Simulation summary

Formula; Space group; Case; Method; Remark; Highest zone-center phonon frequency [cm-1]; measured
trigonal Al2WO6; P-31m, trigonal; -3.6% biaxial strain parallel to (0001), zero out-of-plane strain; GGA-PBEsol; without LO-TO splitting; 942; -
tetragonal IrAgCu2; P4/mmm, tetragonal; external pressure of 10 GPa; r2SCAN meta-GGA; without LO-TO splitting; 251; -
rhombohedral Ti2Hf5C7; R3m, rhombohedral; -; r2SCAN meta-GGA; without LO-TO splitting; 744; -
tetragonal W5Al; P4/mmm, tetragonal; -; r2SCAN meta-GGA; without LO-TO splitting; 329; -
rhombohedral InAlSb2; R3m, rhombohedral; +0.8% [11-20] uniaxial strain; PET-OMAD-S (machine-learned potential); without LO-TO splitting; 309; -
rhombohedral SrLa2HfO6; R3, rhombohedral; -; r2SCAN meta-GGA; without LO-TO splitting; 637; -
MoSSe; Cm; +0.75% biaxial strain in the (100) plane; CHGNet 0.3.0+D3(BJ) (machine-learned potential); without LO-TO splitting; 386; MoSSe (Janus 2H-type monolayer, P3m1): highest zone-centre phonon 444 cm⁻¹ (monolayer, 10 K, Raman)
TiCo3B; Pm-3m; on the lattice of ZrCo3B; MACE-MPA-0 (machine-learned potential); without LO-TO splitting; 623; -
Ca2RuIrGaSi; Pmm2; +6.75% shear strain between [010] and [100]; PET-MAD-S 1.6 (machine-learned potential); without LO-TO splitting; 364; -
trigonal In5AlN3P3; P3m1, trigonal; -; GGA-PBEsol; without LO-TO splitting; 676; -
WC-type NbN; P-6m2; +1.2% shear strain between [11-20] and [0001]; r2SCAN meta-GGA; without LO-TO splitting; 543; -
Hf5TiS6; P-62m; -; HSE06 hybrid DFT; without LO-TO splitting; 367; -